Q: What does DFT-PBEsol give for Pb4Pt (space group No. 68)?
A: The wavenumber of the lowest-lying optical phonon at the Brillouin zone centre (negative if imaginary) is 28.98 cm-1.

Task: estimate the DFT-PBEsol result for Ir2NiRuSi8 (space group No. 47).
Answer: calculated energy gap 0.0 eV

Q: What does MACE-MPA-0 (machine-learned potential) give for Hf2MoSe8W (space group No. 25) (remark: doubtful: it includes the strain energy of another functional's geometry)?
A: The ΔH_f is -0.8 eV/atom.

Task: estimate the DFT-PBE result for CoB (cobalt monoboride) (space group No. 62).
Answer: density of electronic states g(E) within roughly 0.4 eV on either side of the Fermi level 0.311 states/eV per atom

Task: estimate the r²SCAN+D3(BJ) result for neutral V_Ir in IrK4O4 (space group No. 87) (36-atom cell, chemical potentials of the pure elements) (remark: doubtful: it includes the strain energy of another functional's geometry).
Answer: E_f 7.1 eV

Task: estimate the PW91 result for a thin (110)-oriented layer of TaC (tantalum monocarbide) (≈10 Å thick, Ta → Nb substitution at the outermost Ta sites).
Answer: WF 3.9 eV

Experiment gives PbBr2 (Pnma) a band gap of 4.1 eV (8 K, two-photon excitation spectroscopy).
Q: What does DFT (r2SCAN) give for PbBr2 (lead(II) bromide) (space group No. 164)?
A: The calculated lowest direct bandgap is 2.897 eV.

Q: What does DFT (r2SCAN) give for AlN3Sc2 (space group No. 12)?
A: The length of lattice vector a is 9.685 Å, the unit cell dimension b is 4.428 Å, the unit cell dimension c is 6.153 Å, the mass density is 4.200 g/cm^3, the mean distance to the closest neighbouring atom is 2.105 Å and the lattice parameter β (conventional cell) is 107.8 °.

Task: estimate the DFT (LDA) result for Si substituting for Ge (10-fold site) in MgAu2TiGe2 (space group R3m) (1 in 8) (remark: doubtful: it includes the strain energy of another functional's geometry).
Answer: ΔE_sub 0.0 eV

Task: estimate the DFT-PBE result for neutral V_O (site 2 of 4) in ordered Sn0.75Ge0.25O2 (space group No. 10) (calculated in a cell of 24 atoms).
Answer: mean radial displacement of the defect's first coordination shell (positive outward) -0.020 Å and max. displacement of host atoms 0.266 Å

Q: What does WC give for Co2FePt3 (space group No. 12) (remark: doubtful: it includes the strain energy of another functional's geometry)?
A: The ΔH_f is -0.1 eV/atom.

Q: What does DFT-PBE give for the (11-20) surface plane of hcp nickel (3.7-Å-thick slab)?
A: The degree of spin polarisation around E_F is -79.18 % and the highest spin magnetic moment among all atomic sites is 0.804 Bohr magnetons.

Q: What does PBEsol+D3 give for Ga2SbP (space group P-4m2)?
A: The V/N is 24 Å³ per atom.

Task: estimate the DFT (r2SCAN) result for Sn_Si (next to 4 Co) in Co2NiSi6 (space group No. 12) (site fraction 1/24).
Answer: density of electronic states g(E) within roughly 0.4 eV on either side of the Fermi level 0.220 states/eV per atom

Q: What does SevenNet-0 (machine-learned potential) give for BaHfO6SrZr (space group No. 47) (remark: doubtful: the cell and its end members may not have kept one structure)?
A: The excess enthalpy over a mechanical mixture of P4/mmm BaSrHf2O6 and P4/mmm BaSrZr2O6 is -0.386 meV/atom.

Q: What does WC give for Fe14CoPd (space group Pm-3m)?
A: The magnetization M is 2.3 Bohr magnetons per atom.